Calculations on a free-standing 2D crystal of Hf2Se3S with DFT (PBEsol) (remark: doubtful: the cell and its end members may not have kept one structure) yield an energy of mixing from HfS2 and HfSe2 as such sheets of 1.286 meV/atom. With DFT (r2SCAN), we obtain for TaNbCN [I-4m2] a volume of 10.9 Å³ per atom. Calculations on neutral Sc on the Cd site (Sc_{Cd}) in MgSc4CdAl2 [R-3m] (supercell of 32 atoms) with DFT-LDA yield a mean outward shift of the defect site's first shell of neighbours of 0.039 Å and a largest shift of a host atom of 0.086 Å. With PET-OMat-S (machine-learned potential), we obtain for Ge at the P position (Ge_{P}) (site 4 of 6) in InGaP2 [Pm] (1 out of 12) a substitution energy of 1.40 eV. Calculations on MoPt2-type VNi2 with DFT (PBEsol) yield a density of states within about 0.2 eV of the Fermi level of 0.849 states/eV per atom and a mean Fermi velocity of 3.526 10⁵ m/s. Calculations on SnSi4GeC4 [Cm] with DFT (r2SCAN) (remark: doubtful: it includes the strain energy of another functional's geometry) yield a formation energy of 0.15 eV per atom. Calculations on a neutral Al vacancy (site 2 of 2) in Al2Se3 [Cc] (30-atom cell) with HSE06@PBE yield a calculated gap between filled and empty levels of 0.470 eV, a net spin moment of the cell of 1 μB and a largest spin moment on one atom of 0.143 μB. With DFT (PBEsol), we obtain for CuAl(11-20) surface [R-3m] (8.2 Å thick film) (remark: doubtful) a density of states within about 0.2 eV of the Fermi level of 0.492 states/eV per atom. With r2SCAN+D3(BJ), we obtain for P at the Se position (P_{Se}) in a sheet of In2SeS (1 out of 9) a net spin moment of the cell of 1 μB and a largest spin moment on one atom of 0.327 μB. Calculations on the (001) surface of CaSnO3 [Pnma] (8.4 Å film) with DFT-LDA yield an ionization energy of 6.15 eV. As measured, CaSnO3 (Pnma) has an ionisation energy of 8.207 eV (film, 17 nm, in situ UPS). With hybrid DFT (HSE06), we obtain for Al at the In position (Al_{In}) in In2SbAs [P-4m2] (1 out of 16) a calculated gap between filled and empty levels of 0.057 eV. With DFT (PBE), we obtain for HfZr3Ni7Ge6 [R-3m] a density of 8.612 g/cm³, a mean distance to the nearest neighbour of 2.548 Å, a lattice constant a of 11.19 Å, a lattice constant c of 6.926 Å, a mean distance from Hf to its 12 nearest neighbours of 2.817 Å and a mean distance from Zr to its 12 nearest neighbours of 2.837 Å. With DFT (PBEsol), we obtain for Sn3SiS4Se4 [P1] a density of 4.122 g/cm³, a mean distance to the nearest neighbour of 2.343 Å, a lattice constant a of 6.340 Å, a lattice constant b of 6.425 Å, a lattice constant c of 8.296 Å and a mean distance from Si to its 4 nearest neighbours of 2.173 Å. Calculations on Sb substituting for S (site 2 of 4) in W3MoS8 [P-6m2] (1 in 24) with rVV10 yield a calculated widest gap near the Fermi level of 0.729 eV and a calculated gap between filled and empty levels of 0.000 eV. In experiments on Mo0.25W0.75S2 (alloy, P63/mmc), the band gap is 2.27 eV (1 layer, 300 K, scanning tunnelling spectroscopy). Calculations on a (010)-oriented surface of zuktamrurite (FeP2) (8.4 Å thick film) with DFT (PBEsol) (remark: doubtful) yield a work function of 5.24 eV. Calculations on a neutral missing Si atom (v_{Si}) (site 1 of 2) in Sn3GeSi2N8 [Pm] (supercell of 28 atoms) with DFT-LDA (remark: doubtful: the moment doesn't fit the electron count, so bands are partly filled on this k-mesh) yield a net spin moment of the cell of 3.497 μB and a largest spin moment on one atom of 1.165 μB. Calculations on Pt2GeSi(010) surface [P21/m] (3.6 Å thick film) with DFT (PBE) (remark: doubtful: it includes the strain energy of another functional's geometry) yield a surface energy of 0.87 J/m². Calculations on neutral In on the As site (In_{As}) (next to 1 Al and 3 In) in In2Ga2AlAs5 [R3m] (supercell of 40 atoms) with DFT (PBEsol) yield a mean outward shift of the defect site's first shell of neighbours of 0.135 Å and a largest shift of a host atom of 0.294 Å. With PBE+D3, we obtain for wurtzite InP(10-10) surface (10.8 Å thick film) a surface energy of 0.67 J/m². In experiments on InP (F-43m), the surface energy is 0.86 J/m² ((110) face, fracture surface energy). With DFT (PBEsol), we obtain for FeCoPd(110) surface [I4mm] (3.9 Å thick film) a work function of 4.84 eV. Calculations on a free-standing 2D crystal of SbVTe3Se with DFT (PBEsol) yield a density of states within about 0.4 eV of the Fermi level of 0.541 states/eV per atom, a spin polarisation near the Fermi level of 39.25 %, a largest spin moment on one atom of 1.124 μB and an energy of mixing from SbVSe4 and SbVTe4 as such sheets of -2.474 meV/atom. Calculations on a free-standing 2D crystal of BiSb3Se2Te4 [Cm] (layer number N = 1) with PBEsol+D3(BJ) yield an ionization energy of 5.05 eV. Calculations on a neutral B interstitial in simple cubic Ge [Pm-3m] (32-atom cell, from the pure elements) with PET-MAD-S 1.6 (machine-learned potential) yield a formation energy of 1.96 eV. Calculations on rocksalt PbSe(001) surface (9.3 Å thick film) with HSE06@PBE yield an electron affinity of 3.59 eV. Experimentally, PbSe (Fm-3m) has an electron affinity of 4.2 eV.